First-principles data

ordered PtS0.75Se1.25 [P3m1, No. 156], P at the S position (site 1 of 3), 1 out of 9 by r²SCAN+D3(BJ) -> lattice parameter a 3.678 angstrom, c-axis length 19.96 angstrom, average nearest-neighbor distance at the 3-coordinate dopant site 2.388 angstrom, ΔV_atom/V_atom -2.996 %
YTaMoW3 [R3m, No. 160] by MACE-MPA-0 (machine-learned potential) -> formation energy 0.10 eV/atom
Mg2SnGeO6 [R3, No. 146], Si at the Ge position, 1 out of 4 by PBEsol -> lattice parameter a 5.109 angstrom, c-axis length 13.80 angstrom, average nearest-neighbor distance at the 6-coordinate dopant site 1.835 angstrom, ΔV_atom/V_atom -1.183 %
ordered SnS1.75Se0.25 [P3m1, No. 156], As at the S position (site 3 of 7), 1 out of 21 by r²SCAN+rVV10 -> computed largest gap near EF 0.355 eV, computed HOMO-LUMO gap 0.355 eV
TiPtSi2 [Pmn21, No. 31], (100)-oriented surface, 7.1-Å-thick slab by PBE -> WF 3.81 eV
Sc3GaO6 [R3, No. 146] by PW91 (remark: doubtful: it includes the strain energy of another functional's geometry) -> formation energy -3.13 eV/atom
SiGeN2O [P21, No. 4], (100)-oriented surface, 19.3-Å-thick slab by HSE06@PBE -> computed band-gap energy 4.30 eV
AlNO4 [P21, No. 4], (100)-oriented surface, 11.6-Å-thick slab by HSE06 -> computed band-gap energy 3.80 eV
In3PAs2 [P3m1, No. 156], Si at the P position, 1 out of 4 by PBEsol (remark: doubtful) -> net μ_spin per cell 0.222 Bohr magnetons, maximum site-projected spin moment 0.022 Bohr magnetons
ordered Sc0.75Al0.25N [R-3m, No. 166] by PBE -> lattice parameter a 3.128 angstrom, c-axis length 30.49 angstrom, density 4.200 g cm⁻³, nearest-neighbor distance averaged over all atoms 2.196 angstrom, shortest interatomic distance d_min 2.131 angstrom
SnGeSeTe [R3m, No. 160], (11-20)-oriented surface, 8.4-Å-thick slab by PBEsol -> ionization energy 4.67 eV
hexagonal HfB2, Mg at the Hf position, doped with 12.5% magnesium by r²SCAN -> lattice parameter a 3.126 angstrom, c-axis length 3.485 angstrom, average nearest-neighbor distance at the 12-coordinate dopant site 2.503 angstrom, ΔV_atom/V_atom -0.284 %
NiAl2 [P-3m1, No. 164], (11-20)-oriented surface, 4.2-Å-thick slab by MEAM (force field) -> specific surface energy 1.16 J m⁻²
Ge by MACE-MPA-0 (machine-learned potential) -> volume 23.4 Å³ per atom; vs lab value: volume 22.64 Å³/atom (298 K, diffraction)
B1 HfC by WC -> DOS near EF (about ±0.4 eV) 0.149 states/eV per atom
TaVO5 [Pmn21, No. 31] by r²SCAN (remark: doubtful: it includes the strain energy of another functional's geometry) -> formation energy -2.75 eV/atom
HgGeO3 [R32, No. 155], N at the O position (2-fold site), 1 out of 18 by LDA -> DOS near EF (about ±0.4 eV) 0.162 states/eV per atom
TaGa3 [I4/mmm, No. 139], (100)-oriented surface, 3.8-Å-thick slab by PBE -> WF 3.86 eV
Ta6AuAg [Pm-3, No. 200], Pd at the Ag position, 1 out of 4 by PBEsol -> substitution energy -1.56 eV
Pt3NiAl4 [R3] by BLYP (remark: doubtful) -> DOS near EF (about ±0.4 eV) 0.198 states/eV per atom
rutile RuO2 by PBE -> volume 10.7 Å³ per atom; vs lab value: volume 10.46 Å³/atom (diffraction)
1T-TiTe2 [P-3m1], sheet, 5 layers by rev-vdW-DF2 -> computed band-gap energy 0.00 eV; vs lab value: bulk TiTe2 (P-3m1): band gap 0 eV (metallic, no gap)
NbO2 [P63/mmc, No. 194] by PBE+D3(BJ) -> lattice parameter a 2.962 angstrom, c-axis length 9.748 angstrom, density 5.600 g cm⁻³, nearest-neighbor distance averaged over all atoms 2.076 angstrom, average spacing between neighboring layers 4.874 angstrom; vs lab value: NbO2 (I41/a): density 5.9 g/cm³ (single crystal, 293 K)
HfO2 [P42/nmc, No. 137], (100)-oriented surface, 10.7-Å-thick slab by revPBE (remark: doubtful: it includes the strain energy of another functional's geometry) -> specific surface energy 0.79 J m⁻²
Ba2ZrSnO6 [P4/mmm, No. 123] by r²SCAN -> volume 14.5 Å³ per atom
ScTaN2O [Cmmm, No. 65] by MACE-MPA-0+D3(BJ) (machine-learned potential) -> polycrystalline shear modulus in the Voigt-Reuss-Hill approximation 28.79 GPa, modulus of elasticity (Hill average) 80.74 GPa, highest Γ-point phonon frequency of the simulation cell 800.7 cm^-1, Poisson's ratio νH in the Hill approximation 0.402, aggregate compressional wave velocity VP 5.618 km s⁻¹, transverse acoustic velocity vT in polycrystalline form 2.273 km s⁻¹
Zn3CdS3Se [Amm2, No. 38] by r²SCAN -> volume 21.7 Å³ per atom
TiS, (10-10) film, about 8 Å thick, with Te for the outermost S by PBE -> nearest-neighbor distance averaged over all atoms 2.460 angstrom, vertical distance between the top and bottom atoms 8.660 angstrom, nearest-neighbour distance from a substitution site to the rest of the slab 2.836 angstrom
NaLi3PbO4 [P-1, No. 2] by r²SCAN (remark: doubtful) -> direction-averaged hole mass mh (harmonic mean) 2.165 m₀
HfZr2TiN4 [P2/m, No. 10], neutral N monovacancy (next to 1 Hf, 2 Ti and 3 Zr), 32-atom simulation cell by r²SCAN -> DOS near EF (about ±0.4 eV) 0.357 states/eV per atom
NaLaHfSnO6 [I-4, No. 82] by PBEsol -> highest Γ-point phonon frequency of the simulation cell 794.8 cm^-1
NaAg2Al3O6 [C2/m, No. 12] by r²SCAN+D4 -> highest Γ-point phonon frequency of the simulation cell 638.7 cm^-1